First-principles data

Calculations on an ultrathin sheet of MoO3 (-0.8% biaxial strain in its plane) with revPBE yield a conduction band minimum below the vacuum level of 6.6 eV. With DFT-r2SCAN, we obtain for Al5InAsSb5 (Cm, monoclinic) an E_form of -0.3 eV atom⁻¹. Calculations on MnRuPtNi5 (Immm, orthorhombic) with AM05 yield a net magnetic moment μ of 0.9 μB/atom. Calculations on La (Im-3m, cubic) with PET-OMAD-S (machine-learned potential) yield a V/N of 34 Å3/atom. When La (Fm-3m) is measured, the volume is 37.03 Å³/atom (diffraction). Calculations on Cu2InGaO4 (P-3m1, trigonal) with DFT-PBE yield an E_form of -1.2 eV atom⁻¹. Calculations on RbLaAsCl (R3m, rhombohedral) (-1% biaxial strain in the (0001) plane) with PBE+D3(BJ) yield a V/N of 33 Å3/atom. Calculations on SnSeTe (P63mc) (at 0.5 GPa) with DFT (LDA) yield a density of states N(E) averaged over approximately EF ± 0.2 eV of 0.563 states/eV per atom. With RPBE, we obtain for Nb3V3Sn2 (R32) a density of states N(E) averaged over approximately EF ± 0.2 eV of 1.333 states/eV per atom. With EAM (force field), we obtain for AgCoAl2 (R3m, rhombohedral) an elastic tensor component C44 of 37.44 GPa, a Poisson's ratio (Voigt–Reuss–Hill average) of 0.337, a longitudinal sound speed in the polycrystalline material of 5.334 km/s, a polycrystalline transverse sound velocity of 2.643 km/s and a Debye temperature ΘD from the average sound velocity of 355.6 K. With DFT-PBE, we obtain for a sheet of O3I an ionization energy of 8.1 eV. With AM05, we obtain for Al4P3As (Amm2, orthorhombic) a directionally averaged hole effective mass (harmonic mean) of 0.298 m_0. Calculations on body-centered cubic Ti with LAK yield a V/N of 19 Å3/atom. As measured, it has a volume of 17.68 Å³/atom (298 K, diffraction). Calculations on monoclinic HfO2 (P21/c) with MACE-MPA-0 (machine-learned potential) yield a Debye temperature ΘD from the average sound velocity of 446.3 K. Measurements on it find a Debye temperature of 484 K (polycrystal, from elastic constants, from sonic-resonance elastic moduli). Calculations on KCo2Mg9 (P6/mmm, hexagonal) with MACE-MPA-0 (machine-learned potential) (remark: without LO-TO splitting) yield a top zone-centre optical mode of 284 cm⁻¹. Calculations on K2Na2OI2 (I4/mmm, tetragonal) with r2SCAN+rVV10 (remark: doubtful) yield a directionally averaged hole effective mass (harmonic mean) of 1.594 m_0. Calculations on KBiZr2O6 (P4/mmm, tetragonal) with PW91 (remark: doubtful: it includes the strain energy of another functional's geometry) yield an E_form of -2.6 eV atom⁻¹. With DFT-PBEsol, we obtain for CdHgPBr (Pmm2) (+1.5% uniaxial strain along [010], other dimensions held) a calculated smallest valence-to-conduction band gap at the same k-point of 0.987 eV. Calculations on TiSi (Cmmm, orthorhombic) (+1% uniaxial strain along [001]) with DFT-PBE yield a V/N of 15 Å3/atom. Calculations on TaTi4C5 (I4/mmm, tetragonal) (+1.6% biaxial strain in the (100) plane, other dimensions held) with PET-MAD-S 1.6 (machine-learned potential) yield a strain energy Es of 9.595 meV per atom and an average of the two in-plane principal stresses (tension taken as positive) of 8.992 GPa. With DFT-r2SCAN, we obtain for Pt4Pd3NiSi8 (Pm) (+3% biaxial strain in the (001) plane, other dimensions held) a calculated Eg of 0.0 eV. With DFT-r2SCAN, we obtain for Ba2ZrSnO6 (P4/mmm, tetragonal) (remark: doubtful) a directionally averaged hole effective mass (harmonic mean) of 1.396 m_0. With MACE-MPA-0 (machine-learned potential), we obtain for Sn2GeSiO8 (C2) a wavenumber of the lowest-lying optical phonon at the Brillouin zone centre (negative if imaginary) of 58.22 cm⁻¹. With DFT-PBEsol, we obtain for NbVNi6 (C2/m, monoclinic) (+2% uniaxial strain along [001]) an a-axis length of 8.072 Å, a b of 3.500 Å, a length of lattice vector c of 7.207 Å, a theoretical density of 9.032 g/cm^3, an average distance from each atom to its closest neighbor of 2.481 Å and a distance from niobium to the closest atom in its first coordination shell of 2.532 Å. With DFT-PBE, we obtain for an ultrathin sheet of PbZnTe2 (+1% biaxial strain in its plane) a wavenumber of the lowest-lying optical phonon at the Brillouin zone centre (negative if imaginary) of 17.35 cm⁻¹. Calculations on Hf2ZrTiO8 (C222, orthorhombic) with DFT-r2SCAN (remark: doubtful) yield a directionally averaged hole effective mass (harmonic mean) of 2.923 m_0. With DFT (LDA), we obtain for ZrSnS3Te (P3m1, trigonal) (-0.5% biaxial strain in the (0001) plane) a density of states N(E) averaged over approximately EF ± 0.4 eV of 0.249 states/eV per atom, a strain energy Es of 0.467 meV per atom and an average of the two in-plane principal stresses (tension taken as positive) of -0.534 GPa. Calculations on KLaZr2O6 (Amm2, orthorhombic) with WC yield a calculated smallest valence-to-conduction band gap at the same k-point of 3.543 eV. With WC, we obtain for BiRuV2O6 (R3, rhombohedral) (remark: not the ground state) a net magnetic moment μ of 0.0 μB/atom. Calculations on Nb3HfO8 (Imm2, orthorhombic) with MACE-MPA-0 (machine-learned potential) yield an E_form of -2.8 eV atom⁻¹. With DFT-PBEsol, we obtain for NaSr3BiO6 (R-3c, rhombohedral) (+1.2% uniaxial strain along [1-100]) a calculated smallest valence-to-conduction band gap at the same k-point of 1.894 eV. Calculations on AuInSnO4 (Pmc21) with DFT-PBE yield a V/N of 14 Å3/atom. With DFT-PBEsol, we obtain for Ce2SnO6 (P-3m1, trigonal) a bulk modulus B0 of 193 GPa.